Simulation summary

LaMnNi4 (space group F-43m, no. 216), transition: Curie by PBE force theorem, Monte Carlo → Curie temperature by the force theorem 260 K
Y2Co2Zn (space group Immm) by DFT-r2SCAN → largest atomic moment 1.43 μB, magnetisation 0.26 T, size of the spin polarisation at Fermi level 16 %, lead of parallel spins over the best other order 24 meV per magnetic atom
Hf3Os3Be2Si (space group P-62m) by DFT-r2SCAN → net magnetic moment 0.00 μB per atom
La2Mn2GaGe3 (space group I-4m2, no. 119) by DFT-r2SCAN → volume 21.1 Å³ per atom
Na3H(OH)2 (space group Cccm, no. 66) by DFT-PBE → shear modulus 9.3 GPa, Young's modulus 24 GPa
Fe4Pt3Au (space group P4/mmm) by DFT-PBE → net magnetic moment 1.63 μB per atom
RhPtAg2Cd4 (space group P4mm, no. 99) by r2SCAN+rVV10 → bulk modulus 119 GPa
MgPdF6 (space group R-3, no. 148) by DFT-r2SCAN → density 4.23 g/cm³, energy above competing phases -69 meV/atom, cohesive energy 3.74 eV/atom [experiment: density = 4.21 g/cm³ (LiSbF6 type, X-ray)]
RbMn2Te2 (space group Fmmm, no. 69) by DFT-r2SCAN → largest atomic moment 3.94 μB, magnetisation 0.00 T, size of the spin polarisation at Fermi level 0.0 %
Tm(OH)2Cl (space group P2_1/m, no. 11) by DFT-PBE → density 5.53 g/cm³, energy above competing phases -4 meV/atom
Tl2Cu3O4 (space group C2/m, no. 12) by r2SCAN+rVV10 → volume 16.0 Å³ per atom
Hg3IBr5 (space group Cc, no. 9) by r2SCAN+rVV10 → bulk modulus 13 GPa
CrGeO3(OH) (space group Pm) by DFT-r2SCAN → formation energy -1.86 eV per atom
K3GaO3 (space group C2/m, no. 12) by r2SCAN+rVV10 → calculated band gap 3.32 eV
LiBC2O6 (space group C222_1, no. 20) by DFT-HSE06 → calculated band gap 7.88 eV
Lu2Co3Al (space group R-3m, no. 166) by DFT-r2SCAN → volume 15.7 Å³ per atom
Y2CoPa4O14 (space group C2/m, no. 12) by r2SCAN+U → net magnetic moment 0.00 μB per atom
CrF2 (space group Pbam) by r2SCANh → calculated least direct gap 3.78 eV, density 3.72 g/cm³ [experiment: CrF2 (monoclinic, P21/c): density = 3.79 g/cm³]
TaRu (space group P4/mmm, no. 123) by DFT-PBE → bulk modulus 254 GPa
FeAsP (space group Pmn21) by DFT-r2SCAN → formation energy -0.27 eV per atom
Al2TeS2 (space group I4_1md, no. 109) by HSEsol → calculated band gap 3.45 eV
MnSe (manganese selenide) (space group P-43m, no. 215) by DFT-r2SCAN → volume 26.1 Å³ per atom [experiment: MnSe (P63mc): volume = 24.70 Å³/atom (diffraction)]
CrBN2 (space group R-3m, no. 166) by DFT-r2SCAN → calculated least direct gap 2.12 eV
SrMnSi2O6 (space group C2/c) by r2SCAN+U → density 4.04 g/cm³, energy above competing phases -4 meV/atom